Calculated properties

r²SCAN+rVV10 predicts that NiMn$_{2}$S$_{3}$ (P6$_{3}$/mcm) has a formation energy of -0.84 eV per atom.
r2SCAN meta-GGA gives PrAg4Ge (R3m) a density of 8.89 g/cm³, an energy above competing phases of 205 meV/atom and a states at Fermi level of 0.79 per eV per atom.
r2SCAN meta-GGA gives Eu$_{2}$AlSiO$_{6}$ (P4/mmm) a volume of 10.1 Å³ per atom.
HSE06 hybrid DFT gives ordered In$_{0.25}$Ga$_{0.5}$Al$_{0.25}$Sb (I-4) a computed band gap of 0.96 eV.
r2SCAN meta-GGA gives Cu$_{3}$Mg$_{5}$O$_{8}$ (Pccm) a largest atomic moment of 0.59 μB, a magnetisation of 0.00 T and a lead of parallel spins over the best other order of -62 meV per magnetic atom.
r2SCAN meta-GGA gives Sc$_{2}$Zr$_{2}$O$_{7}$ (Cm) a net magnetic moment of 0.00 μB per atom.
PBEsol+DMFT at 600 K with a fixed double counting, paramagnetic gives MgNiSe$_{2}$ (P-3m1) (double counting: fixed, kelvin: 600) a paramagnet's largest lasting local moment along one axis by DMFT of 1.0 μB and a largest instantaneous local moment along one axis by DMFT of 1.26 μB.
r²SCAN+U gives K$_{2}$CoO$_{3}$ (Cmce) a density of 3.03 g/cm³ and an energy above competing phases of -14 meV/atom.
r²SCAN+rVV10 predicts that FeCl$_{3}$ (Cm) has a density of 2.86 g/cm³, an energy above competing phases of 46 meV/atom and a cohesive energy of 3.32 eV/atom. Experiment gives FeCl3 (R-3) a density of 2.898 g/cm³ (298 K) and a cohesive energy of 3.05 eV per atom (heats of formation).
HSE06 with spin-orbit coupling predicts that LuHfNbO$_{6}$ (Pc) has an excess of the least direct gap over the band gap by HSE06 with spin-orbit coupling of 0.09 eV and a narrowing of HSE06's band gap by spin-orbit coupling of 0.01 eV.
r²SCAN+rVV10 predicts that Ni$_{2}$SiS$_{4}$ (P4/nmm) has a formation energy of -0.42 eV per atom.
HSE06 hybrid DFT predicts that YbIBr (P3m1) has a computed band gap of 3.16 eV.
r2SCAN meta-GGA gives SmMg₂Pt₂Sb₃ (#156) a density of 8.41 g/cm³, an energy above competing phases of 34 meV/atom and a states at Fermi level of 0.31 per eV per atom.
DFT (PBE) predicts that Li$_{3}$TlI$_{4}$ (Pmn2$_{1}$) has a density of 3.90 g/cm³, an energy above competing phases of 31 meV/atom and a cohesive energy of 2.58 eV/atom.
r2SCAN meta-GGA predicts that ScMn$_{3}$B$_{2}$ (P6/mmm) has a net magnetic moment of 1.03 μB per atom.
r2SCAN meta-GGA gives Tm4SiC2 (Cmcm) (remark: 4f moments left out) a largest atomic moment of 0.05 μB, a magnetisation of 0.04 T and a size of the spin polarisation at Fermi level of 68 %.
HSE06 hybrid DFT gives MgSO$_{4}$ (P-43m) a volume of 10.6 Å³ per atom. Experimentally, MgSO4 (Pnma) has a volume of 11.30 Å³/atom (4 K, diffraction).
r2SCAN meta-GGA predicts that BaPtC$_{2}$ (P4/mmm) has a density of 6.56 g/cm³, an energy above competing phases of 107 meV/atom and a cohesive energy of 6.08 eV/atom.
r2SCAN meta-GGA predicts that YAsTe (Pnma) has a bulk modulus of 68 GPa.
r2SCAN meta-GGA predicts that CaBe$_{3}$O$_{4}$ (Ama2) has a shear modulus of 64.5 GPa and a Young's modulus of 168 GPa.
r2SCAN meta-GGA gives Hf$_{6}$PtAs$_{2}$ (P-6) a net magnetic moment of 0.00 μB per atom.
DFT (PBE) gives Li$_{2}$PbF$_{6}$ (P-31m) a computed band gap of 2.95 eV.
r2SCAN meta-GGA gives Ca$_{2}$Ag$_{3}$Pb (P-6m2) a formation energy of -0.35 eV per atom.
r²SCAN+rVV10 gives LiVBr$_{3}$ (R32) a density of 4.25 g/cm³ and a cohesive energy of 3.63 eV/atom.
r2SCAN meta-GGA predicts that LiLaSi2S6 (P1) has a net magnetic moment of 0.00 μB per atom.
r2SCAN meta-GGA predicts that Bi$_{4}$FeSe$_{4}$ (P-3m1) has a largest atomic moment of 3.44 μB, a magnetisation of 0.00 T, a size of the spin polarisation at Fermi level of 0.0 % and a lead of parallel spins over the best other order of -111.2 meV per magnetic atom.
r²SCAN+rVV10 predicts that MnVO$_{3}$ (R-3) has a largest atomic moment of 3.89 μB and a magnetisation of 0.00 T.
DFT (PBE) predicts that TbCo₄B₄ (#137) has a bulk modulus of 232 GPa.
r²SCAN+rVV10 gives BaPdTeO$_{5}$ (Imma) a volume of 14.3 Å³ per atom.
the learned potential PET-MAD, at its own relaxed structure and not DFT's predicts that LaRu$_{2}$Be$_{2}$Ge (Cmcm) has a volume in a learned potential, at its own relaxed structure of 15.97 Å³ per atom, a formation energy in a learned potential, at its own relaxed structures of -0.430 eV per atom and an energy above rivals in a learned potential, at its own relaxed structures of 120 meV per atom.
r²SCANh predicts that BeCrF$_{4}$ (C2/c) has a volume of 13.6 Å³ per atom.
r2SCAN meta-GGA predicts that ordered YMg$_{0.5}$Cd$_{0.5}$ (Fm-3m) (non-spin-polarized) has a formation energy of -0.25 eV per atom.